Simulation summary

K1 Na1 S1 in P4/nmm
functional: PBEsol
remark: without LO-TO splitting
highest zone-center phonon: 207 cm-1

Al1 Ga3 Sb4 in Pm
functional: PET-OMat-S (machine-learned potential)
highest zone-centre vibration of the computed cell: 300.8 cm⁻¹

P3 Se1 Y4 in I4/mmm
functional: r2SCAN
volume: 23.1 Å³/atom

Nb3 S8 W1 in C2/m
functional: optB88-vdW
remark: doubtful: it includes the strain energy of another functional's geometry
energy of mixing from NbS2 and WS2 in the P-3m1 structure: 2.660 meV/atom

F6 Ga1 Rh1 in R3̄
functional: r2SCAN
formation energy: -2.33 eV/atom

Pt1 S2 in P6₃mc
functional: sX-LDA
computed band gap: 0.99 eV
observed: Pt1 S2 (P-3m1): band gap = 0.95 eV

Cl1 H2 K3 in P3̄m1
functional: r2SCAN
remark: without LO-TO splitting
highest zone-center phonon: 737 cm-1

Br4 C2 S2 in P2₁/c, at the lattice parameters of C₂Cl₄S₂
functional: HSE06+D3(BJ)
computed smallest direct gap: 3.709 eV

Mg2SSe in R-3m, -1% biaxial strain in the (0001) plane
functional: MN12-SX
computed band gap: 3.37 eV

W1 Zr2 in C2/m
functional: HSE06
volume: 20.4 Å³/atom

Ag2 Cd1 S2 Te2 V1 in Fmm2
functional: optB88-vdW
remark: doubtful: it includes the strain energy of another functional's geometry
formation energy: -0.34 eV/atom

HfZr3CN3 in Pmm2
functional: PBEsol
lattice constant a: 3.231 Å
lattice constant b: 4.561 Å
lattice constant c: 6.474 Å
density: 8.809 g/cm³
mean distance to the nearest neighbour: 2.270 Å

S3 Zr1 in P2₁/m, under uniaxial strain of +0.75% in the [100] direction
functional: LC-ωPBE
computed smallest direct gap: 6.928 eV
observed: unstrained S3 Zr1 (ZrSe3 type, P21/m): smallest direct gap = 2.57 eV (single crystal, E perpendicular to b, optical absorption)

S2 Sn1 in R3̄m, (0001) plane strained biaxially by -0.8%
functional: r2SCAN+D3(BJ)
strain normal to the (0001) plane: 0.573 %

Cu1 Pt5 in Cmmm
functional: HSE06
volume: 14.6 Å³/atom

Hf1 Se2 Te2 Zr1 in P2/m
functional: vdW-DF3-opt2
density of states within about 0.2 eV of the Fermi level: 0.185 states/eV per atom

C1 Ta1 Zr3 in Pm3̄m
functional: HSE06
bulk modulus: 157 GPa

In2 N1 V2 in R3̄m
functional: PBEsol+DMFT
largest lasting moment of a d shell in the paramagnet: 0.221 μB
largest instantaneous moment of a d shell: 1.824 μB
mass enhancement of the quasiparticles: 1.273

Li1 P1 Se4 Zn1 in I4̄
functional: HSE06+BSE
binding energy of the lowest direct exciton: 0.585 eV

Ag1 Hf1 O5 V1 in C2/c
functional: PBEsol
remark: doubtful
hole mass (harmonic mean over directions): 5.224 m_e

rutile-type ZrO2 in P42/mnm, at 2 GPa
functional: rigid-ion Morse (force field)
volume: 12.7 Å³/atom
observed: ZrO2 (P21/c) at ambient pressure: volume = 11.73 Å³/atom (298 K, diffraction)

Al2 Ga2 S2 Se3 Te1 in P1
functional: PBEsol
formation energy: -0.68 eV/atom

Ag1 Pd1 Sc2 in P4/mmm
functional: PET-OMAD-S (machine-learned potential)
formation energy: -0.61 eV/atom

Nb3Zn2 in I4/mmm
functional: optB88-vdW
volume: 17.1 Å³/atom